Calculated properties

Compound & Symmetry & Functional & Result & expt. \\
\hline
GeO6Si2 & C222 & PET-OMAD-S (machine-learned potential) & volume per atom 14.7 Å^3/atom & - \\
gallium aluminum arsenide GaAlAs2 & P3m1 & GW (G0W0 from PBE) & calculated energy gap 1.71 eV & - \\
silver sodium nitride AgNa2N & P4/mmm & LAK & density of states at the Fermi level 0.181 states/eV per atom; ⟨vF⟩ 2.181 10⁵ m/s & - \\
AlB2-type vanadium diboride & P6/mmm & PET-OMat-S (machine-learned potential) & volume per atom 7.9 Å^3/atom & volume = 7.82 Å³/atom (diffraction) \\